PBE+D3(BJ) run on ordered In0.5Ga0.5Se in #160, -0.8% equibiaxial strain in (0001) finished: frequency of the lowest Γ-point optical mode (negative values denote imaginary frequencies) = 45.07 1/cm
r²SCAN run on CsLi3S2 in P-3m1, -2% biaxial strain in the (0001) plane finished: unit cell dimension a = 5.820 Å, calculated density = 1.869 g/cm^3, mean nearest-neighbour distance = 2.491 Å, shortest S nearest-neighbour distance = 2.223 Å, maximum distance from S to its first-shell neighbors = 2.223 Å
r²SCAN run on BaGe2O7V in #63 finished: net spin moment = 0.09 μ_B/atom
r²SCAN+rVV10 run on AlCu2InTe4 in #82, uniaxial strain ε = +2.4% along [110] (remark: doubtful: it includes the strain energy of another functional's geometry) finished: strain-induced change in total energy = 1.962 meV/atom
HSE03 run on Bi2SnTe4, 2D slab finished: computed band gap = 1.02 eV
revPBE run on CdI2-type HfS2 finished: computed minimum direct band gap = 1.802 eV
CHGNet 0.3.0+D3(BJ) (machine-learned potential) run on Ga4SSe2Te in #160, +2.4% equibiaxial strain in (0001) finished: strain-induced change in total energy = 3.710 meV/atom, half-trace of the in-plane stress tensor (compression negative) = 1.206 GPa
LDA run on HfZr2TiO8 in C222, -3% biaxial strain in the (001) plane finished: me* = 0.71 m_e
rev-vdW-DF2 run on CdI2-type Br2Fe in #164, uniaxial strain ε = -2% along [11-20] finished: average transverse strain = 0.512 %
PBE run on GeNiTi half-Heusler finished: incompressibility = 145 GPa
HSE06@PBE run on Ca2ZnN2 in I4/mmm, +1.2% uniaxial strain along [110] finished: computed minimum direct band gap = 1.962 eV; vs expt.: unstrained Ca2ZnN2 (crystalline Ca2ZnN2, I4/mmm): smallest direct gap 1.9 eV (powder)
PBEsol run on HgMgO4Zn2 in #8 finished: ΔEf = -1.44 eV per atom
r²SCAN+D3(BJ) run on Mo3NbSe8 in #25 finished: unit cell dimension a = 3.345 Å, lattice parameter b = 12.85 Å, unit-cell edge length c = 5.794 Å, calculated density = 6.749 g/cm^3, mean nearest-neighbour distance = 2.537 Å
r²SCAN run on O4RuW in #65, +2.4% equibiaxial strain in (001) finished: density of electronic states g(E) within roughly 0.2 eV on either side of the Fermi level = 0.398 states/eV per atom
GFN1-xTB (tight binding) run on zinc-blende GaP in F-43m finished: GH = 39.30 GPa, E_VRH = 99.01 GPa, C11 = 105.3 GPa, C12 = 50.27 GPa, C44 = 49.90 GPa, Poisson's ratio (Hill) = 0.260; vs expt.: shear modulus 56.5 GPa, Young's modulus 140 GPa, C11 141.2 GPa (zincblende, single crystal, 300 K, n-type, 1-8e16 cm-3), C12 65.2 GPa (zinc blende), C44 70.47 GPa (single crystal, 300 K), Poisson's ratio 0.31 (single crystal)
PBEsol run on Ni8GeSi7 in Pm, -1% biaxial strain in the (100) plane finished: maximum distance from Ge to its first-shell neighbors = 2.680 Å, lattice strain perpendicular to the (100) planes = 0.993 %